* Ta4CoNi [Cmme], SL with (m, n) = (1, 1): HSE06 hybrid DFT density of states within about 0.4 eV of the Fermi energy 0.615 states/eV per atom
* B1 InAs: OFR2 theoretical E_gap 0.00 eV [experiment: InAs (zinc blende, F-43m): band gap = 0.42 eV]
* MgVIrZn [F-43m]: r2SCAN meta-GGA crystallographic density D_x 9.694 g/cm^3, mean NN distance 2.646 Å, lattice parameter a 6.110 Å, V–neighbour distance averaged over the 8 closest atoms 2.646 Å
* KGdSeS [P2/m]: HSE06 hybrid DFT theoretical E_gap 2.55 eV
* Cu2AlGaS4 [P2221], SL with (m, n) = (2, 2): r2SCAN meta-GGA median optical transition energy E_med 6.196 eV
* Hf2Zr2CN2 [P2], 2 + 2 superlattice: r2SCAN meta-GGA Hf–neighbour distance averaged over the 4 closest atoms 2.262 Å, Zr–neighbour distance averaged over the 4 closest atoms 2.307 Å
* Nb6GeSb [Pm-3], 1 + 1 superlattice: PBEsol+DMFT maximum PM-phase persistent d-shell moment 0.106 μ_B, maximum equal-time d-shell moment 1.734 μ_B, m*/m_band 1.116
* Hf2CoNi [P21/m]: MACE-MPA-0 (machine-learned potential) E_f -0.48 eV atom⁻¹
* Mg2SiGeO6 [C2/m], SL with (m, n) = (1, 1): mBJ (remark: doubtful) orientationally averaged effective hole mass (harmonic average) 1.429 mₑ
* chalcopyrite CuTlSe2: HSEsol theoretical E_gap 0.00 eV
* Co3Ga [I4/mmm]: PBEsol+SOC magnetic moment per atom 0.92 μB per atom
* AlGaN2 [P3m1], 3 + 3 superlattice: DFT (PBEsol) polycrystalline shear modulus in the Voigt-Reuss-Hill approximation 112.4 GPa, Young's modulus (Voigt–Reuss–Hill average) 282.9 GPa, ν_VRH 0.259, H_V (empirical estimate) 16.97 GPa, aggregate compressional wave velocity V_P 8.533 km/s, v_t (polycrystal) 4.870 km/s
* Ni3GaTe2, sheet: r2SCAN+D3(BJ) E_f -0.23 eV atom⁻¹
* FeRuSi4 [Pmma], SL with (m, n) = (2, 2): PET-OMat-S (machine-learned potential) polycrystalline shear modulus in the Voigt-Reuss-Hill approximation 92.23 GPa, Young's modulus (Voigt–Reuss–Hill average) 234.4 GPa, ν_VRH 0.271, aggregate compressional wave velocity V_P 7.308 km/s, v_t (polycrystal) 4.099 km/s, Debye temperature from elastic wave velocities 569.3 K
* 2H-NbS2 [P63/mmc]: r2SCAN+D3(BJ) E_f -1.28 eV atom⁻¹ [experiment: NbS2 (phase not stated): formation enthalpy = -356 kJ/mol (298.15 K)]
* Ti4MnCr [Cmme], SL with (m, n) = (2, 2): PET-OMat-S (machine-learned potential) polycrystalline shear modulus in the Voigt-Reuss-Hill approximation 23.08 GPa, Young's modulus (Voigt–Reuss–Hill average) 65.21 GPa, ν_VRH 0.413, aggregate compressional wave velocity V_P 5.295 km/s, v_t (polycrystal) 2.041 km/s, Debye temperature from elastic wave velocities 280.0 K
* Hf2TaNbMn4 [P4/mmm], SL with (m, n) = (1, 1): PET-OMat-S (machine-learned potential) polycrystalline shear modulus in the Voigt-Reuss-Hill approximation 68.45 GPa, Young's modulus (Voigt–Reuss–Hill average) 181.9 GPa, stiffness matrix element C11 326.6 GPa, stiffness matrix element C12 103.2 GPa, stiffness matrix element C13 102.2 GPa, stiffness matrix element C33 321.8 GPa
* CaTiSb2 [R-3m]: PET-OMat-S (machine-learned potential) average volume per atom 26.5 Å^3/atom
* SrCaTi2O6 [P4/mmm], 2 + 2 superlattice: SOGGA average volume per atom 11.5 Å^3/atom
* MnFePt2Ni4 [P-4m2], 1 + 1 superlattice: SevenNet-0 (machine-learned potential) E_f -0.10 eV atom⁻¹
* Ir4Rh [I4/m]: DFT (PBEsol) E_f -0.01 eV atom⁻¹
* Ca2Mg2TaNbN6 [P1], SL with (m, n) = (2, 2): r2SCAN meta-GGA theoretical E_gap 1.65 eV
* U2BiSbTe2 [P-4m2], SL with (m, n) = (1, 1): r2SCAN meta-GGA average volume per atom 30.3 Å^3/atom
* SrFeCoP2 [I-4m2]: DFT (PBEsol) Debye temperature from elastic wave velocities 452.0 K